Computed values

Within r2SCAN0, Ti5BaO11 (P2_1/c) is found to have an ion-clamped dielectric constant of 4.62.
2H-MoSe2 was studied in HSE, where its E_form equals -0.76 eV atom⁻¹. Experiment gives it a formation enthalpy of -234.2 kJ/mol (powder, 298.15 K, fluorine-combustion calorimetry).
rhombohedral SbI3 (R-3) was studied in GGA-PBEsol, where its calculated lowest direct bandgap equals 2.01 eV. Measurements on it find a band gap of 2.3 eV.
Within r2SCAN+D4, Fe2BaSe3 (Pnma) is found to have a spin magnetic moment μS on the iron atom of 3.19 μ_B. Experiment gives it an ordered moment of 2.75 μB (for Fe, 5 K, neutron powder diffraction).
Within HSE06+D3, defect chalcopyrite Ga2CdS4 (I-4) is found to have a calculated E_gap of 3.44 eV. Measurements on it find a band gap of 3.44 eV (single crystal, photoelectric measurements).
α-Nb2C (Pnma) was studied in optB88-vdW, where its mean atomic volume equals 14.1 A^3/atom.
jamesonite (FePb4Sb6S14) was studied in optB86b-vdW, where its magnetization M equals 0.00 μ_B/atom.
Within HSE06+D3, Ga2CoO4 (Imma) (remark: in its own antiferromagnetic order) is found to have a magnetization M of 0.00 μ_B/atom.
Within LDA, Os4CeP12 (Im-3) is found to have a calculated E_gap of 0.21 eV. Experimentally, it has an optical gap of 0.3 eV (filled skutterudite, optical).
perovskite BaZrS3 (Pnma) was studied in r2SCAN+D3, where its calculated E_gap equals 1.34 eV. In the lab, BaZrS3 (Pnma) shows a band gap of 1.92 eV (single crystal, 295 K, band-to-band photoluminescence).
alpha-BiB3O6 (C2) was studied in RPBE (remark: it relaxed far from the starting structure), where its elastic stiffness coefficient c33 equals 117 GPa, its elastic stiffness coefficient c44 equals 7.1 GPa and its elastic stiffness coefficient c66 equals 61.6 GPa.
PbCl2-type ThS2 was studied in HSEsol, where its mean atomic volume equals 21.8 A^3/atom. As measured, it has a volume of 22.29 Å³/atom (diffraction).
Within vdW-DF-cx, spinel Cr2FeO4 is found to have an E_form of -1.77 eV atom⁻¹. As measured, Cr2FeO4 (Fd-3m) has a formation enthalpy of -1444.7 kJ/mol (chromite, 298 K).
Within r2SCANh, spinel In2CdO4 is found to have an E_form of -1.70 eV atom⁻¹.
Within vdW-DF2, spinel Cr2HgSe4 is found to have a lattice parameter a of 11.231 angstrom. Measurements on it find a = 10.753 Å (cubic).
Within GGA-PBEsol, O'3-NiNaO2 (C2/m) is found to have an isotropic modulus of rigidity of 69.3 GPa, an isotropic Young's modulus of 175 GPa, an orientation-averaged Poisson's ratio of 0.263, an elastic stiffness coefficient c11 of 182 GPa, an elastic stiffness coefficient c12 of 90.0 GPa and an elastic stiffness coefficient c13 of 64.0 GPa.